Task: estimate the r2SCAN+rVV10 result for PbPtI6 (C2/c, #15).
Answer: mass density 6.43 g/cm^3, E_hull (compound itself excluded from the hull) 18 meV/atom and cohesive energy 2.60 eV per atom

Q: What does r²SCAN give for the (101) surface plane of HfV2Ga4 (I4/mmm, #139)?
A: The surface energy σ is 1.54 J/m2.

Q: What does HSEsol give for Tl2Sn2O7 (Fd-3m, #227)?
A: The calculated electronic band gap is 0.75 eV.

Task: estimate the r²SCAN result for Ca2ZrO2 (P4/nmm, #129).
Answer: volume per atom 16.0 Å³ per atom

Q: What does r²SCAN give for TiWC2 (R-3m, #166)?
A: The bulk modulus B_0 is 324 GPa.

Q: What does r2SCAN+rVV10 give for CuGe6Te7 (P-1, #2)?
A: The volume per atom is 28.5 Å³ per atom.

Q: What does r2SCAN+rVV10 give for PaO(OH)3·2H2O (Cm, #8) (non-spin-polarized)?
A: The mass density is 4.74 g/cm^3 and the cohesive energy is 4.57 eV per atom.

Task: estimate the r²SCAN result for MgZr (P4/nmm, #129) (face: (0 0 1)).
Answer: contribution of {001} to the surface area of the equilibrium crystal shape (ECS) 31 %

Task: estimate the HSE result for Li3NbO4 (Pnma, #62).
Answer: calculated electronic band gap 6.88 eV

Task: estimate the HSE result for Cu2ZnGeO4 (P2/c, #13).
Answer: calculated electronic band gap 2.14 eV

Q: What does HSE give for Tl2SrO2 (R-3m)?
A: The formation energy is -1.42 eV per atom.

Q: What does r²SCAN give for MgSnO3 (P-31c, #163)?
A: The formation energy is -2.21 eV per atom.

Task: estimate the r2SCAN+rVV10 result for Sn3O4F4 (Pbcn, #60).
Answer: mass density 6.05 g/cm^3, E_hull (compound itself excluded from the hull) 28 meV/atom and cohesive energy 4.56 eV per atom

Task: estimate the DFT-LDA result for Sr3CuZn2Si3 (Cmcm, #63).
Answer: average energy of a set of vacancies 1.99 eV

Q: What does r²SCAN give for CsLu2Zr2N5 (R-3m, #166)?
A: The volume per atom is 14.7 Å³ per atom.

Task: estimate the r²SCAN result for TbNiGe (Pnma).
Answer: modulus of rigidity 61 GPa and E 155 GPa

Task: estimate the RPBE result for TaAu2 (I4/mmm, #139) (compare: mixture).
Answer: V_0 (RPBE) 18.18 Å³ per atom and E_form (GGA-RPBE) -0.072 eV per atom

Task: estimate the r2SCAN+rVV10 result for In4Al3N7 (P3, #143).
Answer: mass density 5.82 g/cm^3, E_hull (compound itself excluded from the hull) 28 meV/atom and cohesive energy 4.73 eV per atom

Q: What does the study of doping limits (r2SCAN, against HSE06's band edges) give for Zn4PSeSCl (Pc)?
A: The E_pin(p-type) − E_VBM is 1.08 eV, the n-type doping limit below the conduction band minimum is 1.13 eV and the minimum of the electron and hole doping limits is 1.08 eV.

Q: What does r2SCAN+rVV10 give for chalcopyrite AuInTe2?
A: The calculated electronic band gap is 0.00 eV.

Q: What does r2SCANh give for EuAg7ZnIn7Te12Se4 (P1, #1)?
A: The maximum magnetic moment on an individual atom is 6.89 μB and the magnetization is 0.08 T.

Q: What does r²SCAN give for Li2Be2O3 (Cmc21, #36)?
A: The volume per atom is 7.3 Å³ per atom.

Task: estimate the the study of doping limits (r2SCAN, against HSE06's band edges) result for CsAlS2 (C2/c).
Answer: E_pin(p-type) − E_VBM -0.31 eV and n-type doping limit below the conduction band minimum 0.46 eV

Q: What does r2SCAN+rVV10 give for Pb2MgSe3 (P21/m)?
A: The volume per atom is 26.1 Å³ per atom.

Task: estimate the TASK result for Ba2LuAgO3Te (P4/nmm, #129).
Answer: calculated E_g,dir^TASK − E_g,fund^TASK 0.00 eV

Task: estimate the a learned potential, harmonic, on a structure that the potential relaxed and DFT didn't result for BaSr3Te2Se2 (R-3m, #166).
Answer: wavenumber of the lowest-lying q = 0 optical phonon computed with an ML potential (negative for an unstable mode) 51 cm⁻¹, maximum phonon frequency at Γ from a machine-learned interatomic potential (no NAC) 157 cm⁻¹, lowest phonon frequency at cell-doubling wavevectors from a machine-learning potential (negative if imaginary) 38 cm⁻¹, largest imaginary phonon frequency from a machine-learning potential (given as negative, 0 if none) 0 cm⁻¹, MLIP maximum phonon frequency 185 cm⁻¹ and average vibrational frequency calculated with a machine-learned force field 103 cm⁻¹

Task: estimate the r2SCAN+rVV10 result for the (102) surface plane of Mg2InVN4 (I-42m, #121).
Answer: valence band maximum below the vacuum level 4.37 eV

Task: estimate the r2SCAN+rVV10 result for the (001) surface plane of CsCu2Sb (C2/m, #12).
Answer: surface energy σ 0.16 J/m2

Task: estimate the r²SCAN result for θ-Ni2Si (P63/mmc, #194).
Answer: volume per atom 10.6 Å³ per atom
In the lab, it shows a volume of 10.22 Å³/atom (diffraction).

Q: What does HSE give for Rb2Li2Cu2SeS2 (I-4m2, #119)?
A: The calculated minimum direct energy gap is 2.01 eV and the calculated fundamental gap including spin–orbit effects is 1.96 eV.

Task: estimate the r2SCAN+rVV10 result for AlTeF7 (C2/m).
Answer: volume per atom 15.5 Å³ per atom

Task: estimate the r²SCAN result for TlTaF6 (R-3m).
Answer: bulk modulus B_0 21 GPa